| Formula | Symmetry | Case | Method | Remark | Result | experimental value |
|---|---|---|---|---|---|---|
| Al1 Ga2 N3 | P4̄m2, tetragonal | neutral missing gallium atom (VGa) (site 1 of 3), cell size N_atoms = 48 | r2SCAN+D3(BJ) | doubtful: the cell, or its vacuum, may be too small for this result | computed widest band gap in the vicinity of the Fermi level 1.140 eV; computed highest occupied to lowest unoccupied eigenvalue gap 0.506 eV | Al1 Ga2 N3 (alloy, P63mc): band gap 4.09 eV (film, photoluminescence peak) |
| Al1 Ni1 S2(110) slab | I4̄2d, tetragonal | 3.7 Å thick film | MACE-MPA-0 (machine-learned potential) | - | surface energy 0.45 J m-2 | - |
| Cu1 In3(010) slab | P2₁/m, monoclinic | 15.8 Å thick film | DFT (PBEsol) | - | work function φ 4.06 eV | - |
| CsScMo₂O₈ (cesium scandium double molybdate) | P3̄m1, trigonal | - | DD-RSH-CAM | - | computed widest band gap in the vicinity of the Fermi level 7.475 eV; computed highest occupied to lowest unoccupied eigenvalue gap 7.475 eV | - |
| Pt5 Zr3 | P4/mmm, tetragonal | - | HSE06 hybrid DFT | - | density of states N(E) averaged over approximately E_F ± 0.4 eV 0.342 states/eV per atom | - |
| TlSbTeO6 | P312 | - | DFT (PBEsol) | - | harmonic mean of the directional hole effective masses 0.775 m0; modulus of rigidity (Hill average) 25.12 GPa; E_VRH 65.78 GPa; second-order elastic constant C11 167.7 GPa; second-order elastic constant C12 85.35 GPa | - |
| kotulskite (PdTe) | P63/mmc | W substituting for Pd, 1 in 16 | optB88-vdW | doubtful: it includes the strain energy of another functional's geometry | substitutional energy 2.09 eV | - |
| baddeleyite-type TiO2 | P21/c | (010) surface, 4.9 Å film | DFT-LDA | - | E_vac − E_CBM 4.23 eV | TiO2 (rutile, P42/mnm): electron affinity 4 eV (single crystal, vacuum-reduced n-type, derived using Au work function 4.9 eV, Au Schottky barrier height) |
| Ti3Mn2 | P4/mmm | Ni substituting for Mn (site 1 of 2), 1 in 16 | DFT (PBEsol) | - | unit-cell edge length a 2.960 Å; lattice constant c 15.41 Å; average bond length at the dopant site (8 nearest neighbors) 2.580 Å; ΔV_atom/V_atom -0.066 % | - |
| Co3 Cu1 S8 | R3̄, rhombohedral | selenium-for-sulfur substitution (SeS) (next to 3 Co and 1 S), substitution level 1/16 | rev-vdW-DF2 | doubtful: it includes the strain energy of another functional's geometry | substitutional energy 0.44 eV | - |
| Rh4NiPt3Ge4 | P-43m | - | r2SCAN meta-GGA | - | theoretical density 12.00 g/cc; average nearest-neighbour interatomic distance 2.456 Å; unit-cell edge length a 5.710 Å; average distance from Pt to its 4 nearest neighbors 2.490 Å; average distance from Ni to its 4 nearest neighbors 2.422 Å | - |
| Cu2 Sc2 Sn1(110) slab | Cmmm, orthorhombic | 11.8 Å thick film | HSE06 hybrid DFT | - | computed E_g 0.00 eV | - |
| Al1 Ga1 S3(010) slab | Pnma, orthorhombic | 7.1 Å thick film | HSE06 hybrid DFT | - | surface energy 0.42 J m-2 | - |
| Fe4 Mn3 | R3, rhombohedral | - | r2SCAN+rVV10 | - | density of states N(E) averaged over approximately E_F ± 0.4 eV 0.942 states/eV per atom; spin polarization ratio near the Fermi energy 46.54 %; largest on-site spin moment 2.528 Bohr magnetons | - |
| Ag2Cu5 | R-3m | (11-20) surface, 6.7 Å film | HSE06 hybrid DFT | - | work function φ 4.15 eV | - |
| Bi1 Sb1 Se1 Te2 | - | ultrathin sheet | r2SCAN meta-GGA | doubtful | ionization energy 5.34 eV | - |